[r2SCAN] Cd₂Ge₂P₃As (space group C2): volume = 23.1 Å³/atom
[PBEsol+D3] NaSe (space group P6₃/mmc): volume = 23.8 Å³/atom
[r2SCAN] MgTaZnSn (space group P-1): volume = 18.0 Å³/atom
[HSE06] TiNbRuAl₅ (space group P4/mmm): volume = 15.3 Å³/atom
[r2SCAN] CuIn₂AsSe₂ (space group I4̄m2): volume = 25.9 Å³/atom
[HSE06] Zr₆Al₂P (space group P6̄2m): volume = 20.3 Å³/atom
[rVV10] NiCO₅ (space group P1): volume = 11.2 Å³/atom
[r2SCAN] LaLuO3 (space group R-3): volume = 15.5 Å³/atom
[MACE-MPA-0 (machine-learned potential)] Mg₂Ir₂Si (space group P4/mbm): volume = 16.3 Å³/atom
[PBEsol] La2CSe (space group R-3m): volume = 23.8 Å³/atom
[MACE-MPA-0 (machine-learned potential)] ZrTe₂ (space group C2/m): volume = 26.6 Å³/atom
[PET-OMat-S+D3(BJ) (machine-learned potential)] ZnCd₃Hg₆S₄Te₆ (space group Pm): volume = 30.3 Å³/atom
[PBEsol] MgYTl (space group P-62m): volume = 24.6 Å³/atom; vs experiment: volume = 24.92 Å³/atom (diffraction)
[r2SCAN] Co₃Ni₂Al₅ (space group P4/mmm): volume = 11.5 Å³/atom
[PBEsol] K₄Ca₄AsP₃ (space group I4mm): volume = 30.8 Å³/atom
[PET-OMat-S (machine-learned potential)] La₃IrPd₂Sn₃ (space group P6̄2m): volume = 24.0 Å³/atom
[PBEsol] Hf₄AlGaS (space group P1̄): volume = 18.6 Å³/atom
[HSE06] CsPbI₃ (space group Cmcm): volume = 47.8 Å³/atom; vs experiment: CsPbI3 (Pnma): volume = 44.51 Å³/atom (295 K, diffraction)
[PBEsol] VNi4Ga (space group P-1) (remark: doubtful: it relaxed to a cell whose proportions differ from the given one's by over 8%): volume = 11.2 Å³/atom
[r2SCAN+rVV10] PtTa₂Te₅Se (space group Cm): volume = 26.8 Å³/atom
[HSE06] Sc₄TeSe (space group Cmcm): volume = 21.0 Å³/atom
[PBEsol] Ti₃Pt₃Ge₂Si (space group Imm2): volume = 17.1 Å³/atom
[PBEsol] YAgAl (space group P6̄m2): volume = 21.0 Å³/atom
[r2SCAN] MnFe₂CoNi₆ (space group P2₁/m): volume = 11.1 Å³/atom
[LDA] MgSc₆Sn (space group P6̄m2): volume = 21.8 Å³/atom
[B3PW91] CaSnSe2 (space group P4/mmm): volume = 27.0 Å³/atom
[HSE06] MgHN (space group Ama2): volume = 9.5 Å³/atom; vs experiment: MgHN (P6/m): volume = 11.87 Å³/atom (300 K, diffraction)
[EAM (force field)] Pt3Ag (space group R-3m): volume = 15.3 Å³/atom; vs experiment: Pt3Ag (Pm-3m): volume = 14.83 Å³/atom (diffraction)
[vdW-DF] Ba₂AlSnAs (space group P2₁/m): volume = 38.2 Å³/atom
[r2SCAN] Ti5Sb (space group Cmmm): volume = 17.7 Å³/atom
[PET-OMat-S (machine-learned potential)] Pt₂Ti₂SiGe (space group P4mm): volume = 15.8 Å³/atom
[r2SCAN] ZrPtIn (space group F4̄3m): volume = 22.0 Å³/atom